r²SCAN predicts that LiLaF4 (I-4) has a magnetic moment of 0.0 μB/atom.
Measurements on Hg2GeO4 (Fddd) find a volume of 14.35 Å³/atom (diffraction). r2SCAN+rVV10 predicts that orthorhombic Hg₂GeO₄ (#70) has a volume of 14 Å³/atom.
optB86b-vdW gives AgTe3 (R-3m) a magnetic moment of 0.0 μB/atom.
G0W0@r2SCAN (with r2SCAN's spin-orbit coupling added) predicts that alpha-GaGeTe has a calculated least direct gap by G0W0 with spin-orbit coupling of 1.03 eV and a calculated excess of the least direct gap over the band gap by G0W0 with spin-orbit coupling of 0.00 eV.